{"formula": "triclinic intermetallic MnCu8Zn2", "sg": "P-1", "xc": "DFT (r2SCAN)", "per-atom electron population of the occupied Mn(3d) states": 5.7, "barycentre of the filled part of the Mn 3d band referenced to the Fermi energy [eV]": -3.25, "per-atom electron population of the occupied Cu(3d) states": 9.8, "barycentre of the filled part of the Cu 3d band referenced to the Fermi energy [eV]": -3.24, "per-atom electron population of the occupied Zn(3d) states": 10, "barycentre of the filled part of the Zn 3d band referenced to the Fermi energy [eV]": -7.72}
{"formula": "rhombohedral platinum copper boride (Pt3CuB)", "sg": "R-3m", "xc": "DFT (r2SCAN)", "optical dielectric constant (real part, 633 nm)": -8.2, "imaginary part of the dielectric constant at a wavelength of 633 nm": 17}
{"formula": "tetragonal lanthanum bismuth nitride (La4Bi2N)", "sg": "I4/mmm", "xc": "r2SCAN+rVV10", "N(EF) [per eV per atom]": 0.57}
{"formula": "orthorhombic intermetallic Y3Ag3Al8", "sg": "Immm", "xc": "DFT (r2SCAN)", "interband contribution to ε2 at 0.5 eV": 49, "interband contribution to ε2 at 0.75 eV": 45, "interband contribution to ε2 at 1 eV": 45, "interband contribution to ε2 at 1.25 eV": 41, "interband contribution to ε2 at 1.5 eV": 32, "interband contribution to ε2 at 2 eV": 27}
{"formula": "Nd5Co21B4", "sg": "P6/mmm", "xc": "DFT (r2SCAN)", "volume per atom [Å³ per atom]": 13, "measured": "volume 13.25 Å³/atom (diffraction)"}
{"formula": "monoclinic barium lutetium platinum oxide (Ba4LuPt3O12)", "sg": "C2/m", "xc": "DFT (r2SCAN)", "Fermi-level DOS projected onto Ba 5d orbitals (per eV per Ba atom)": 0.058, "Fermi-level DOS projected onto Lu 5d orbitals (per eV per Lu atom)": 0.017, "Fermi-level DOS projected onto Lu 4f orbitals (per eV per Lu atom)": 0.070, "Fermi-level DOS projected onto Pt 5d orbitals (per eV per Pt atom)": 0.99, "Fermi-level DOS projected onto O 2p orbitals (per eV per O atom)": 0.38}
{"formula": "triclinic Sr6La4Zn3Ru2O20", "sg": "P1", "xc": "DFT (r2SCAN)", "per-atom electron population of the occupied Ru(4d) states": 5.5, "DOS-weighted average of E − E_VBM over occupied Ru 4d states [eV]": -4.65, "per-atom electron population of the occupied O(2p) states": 5.1, "DOS-weighted average of E − E_VBM over occupied O 2p states [eV]": -2.71}
{"formula": "C14H13BrO3", "sg": "P-1", "xc": "r2SCAN+rVV10", "energy above the convex hull [meV atom⁻¹]": 217, "cohesive energy of the solid [eV per atom]": 4.98, "calculated density [g/cm³]": 1.68}
{"formula": "tetragonal intermetallic FeNiIr2", "sg": "I4/mmm", "xc": "DFT (r2SCAN)", "interband contribution to ε2 at 3 eV": 16, "interband contribution to ε2 at 5 eV": 7.1}
{"formula": "tetragonal intermetallic Ni2ZnGa", "sg": "P4/mmm", "xc": "DFT (r2SCAN)", "per-atom electron population of the occupied Ni(3d) states": 9.0, "barycentre of the filled part of the Ni 3d band referenced to the Fermi energy [eV]": -2.01, "per-atom electron population of the occupied Zn(3d) states": 10, "barycentre of the filled part of the Zn 3d band referenced to the Fermi energy [eV]": -7.59, "per-atom electron population of the occupied Ga(4s) states": 1.3, "barycentre of the filled part of the Ga 4s band referenced to the Fermi energy [eV]": -7.73}
{"formula": "Ti2Co3Zn2", "sg": "R-3m", "xc": "DFT (r2SCAN)", "average net Bader charge per Ti atom [e]": 1.34, "average net Bader charge per Co atom [e]": -0.84, "average net Bader charge per Zn atom [e]": -0.08}
{"formula": "tetragonal copper zinc sulfide (Cu4ZnS4)", "sg": "I-42m", "xc": "DFT (r2SCAN)", "interband contribution to ε2 at 0.5 eV": 23, "interband contribution to ε2 at 0.75 eV": 5.1, "interband contribution to ε2 at 1 eV": 2.0, "interband contribution to ε2 at 1.25 eV": 0.93, "interband contribution to ε2 at 1.5 eV": 0.45, "interband contribution to ε2 at 2 eV": 0.08}